formula & symmetry & system & experiment & method & result \\
\hline
Ag7Te3Se & Cm & - & - & r2SCAN+rVV10 & cell volume per atom 24.1 Å³/atom \\
monoclinic In$_{2}$Ge$_{2}$O$_{7}$ & - & - & - & strained cells' stresses (r2SCAN) & longitudinal elastic stiffness given to AMSET 222 GPa \\
CaTaN2 & R-3m & - & - & Eliashberg theory (on r2SCAN's linear response, with PBEsol's spin-orbit correction) & clean-limit coherence length (r2SCAN, with any SOC correction) 21 nm; r2SCAN λ⟨ω²⟩ with spin-orbit correction where applied 1308 meV²; Allen–Dynes logarithmic average frequency 17.8 meV \\
Al$_{2}$MgGeN$_{4}$ & I$\bar{4}$2m & temperature: 300, bands: hse06, doping: 19 & - & r2SCAN's bands fitted to HSE06's (with spin-orbit coupling) & HSE06+SOC band gap of the bands used (negative for band overlap) 4.69 eV \\
CrSr$_{3}$S$_{5}$(21$\bar{3}$0) surface & P6$_{3}$/mcm & - & - & r2SCAN & specific surface energy 0.64 J m⁻² \\
ZnAlPSe & R3m & - & - & r2SCAN & ΔH$_{f}$ -0.79 eV per atom \\
spinel Rh$_{2}$ZnO$_{4}$ & - & - & - & r2SCAN & lattice thermal conductivity along the a axis at 300 K from the Boltzmann transport equation with r2SCAN 52.39 W/(m K); b-axis lattice thermal conductivity at 300 K from the Boltzmann transport equation with r2SCAN 52.39 W/(m K); κ$_{L}$,c(300 K) from DFT (r2SCAN) + phonon BTE 52.39 W/(m K); phonon mean free path at which the normalized cumulative κ$_{L}$ reaches 0.5 (BTE with r2SCAN, T = 300 K) 183.6 nm; isotope-pure κ$_{ph}$ at T = 300 K, averaged over directions (BTE, r2SCAN) 54.57 W/(m K); four-phonon scattering rate of heat-carrying phonons normalized to their total rate at 300 K (Boltzmann equation, r2SCAN functional) 6.6 % \\
Mg2Hg & Pnma & - & - & Meep, on r2SCAN & wire-grid polarizer extinction ratio at 365 nm 24.6 dB; WGP transmittance at 365 nm 79 % \\
antifluorite Mg$_{2}$Ge & Fm$\bar{3}$m & - & - & r2SCAN+rVV10 & cell volume per atom 21.4 Å³/atom \\
PtPdTe$_{3}$ & R$\bar{3}$m & - & - & r2SCAN+rVV10 & cell volume per atom 23.8 Å³/atom \\
BaSF & C2/m & - & band gap 2.7 eV (optical reflectance) & HSE06 & theoretical energy gap 3.65 eV \\
Ti$_{8}$ON$_{4}$ & P$\bar{4}$m2 & - & - & r2SCAN & ΔH$_{f}$ -1.70 eV per atom \\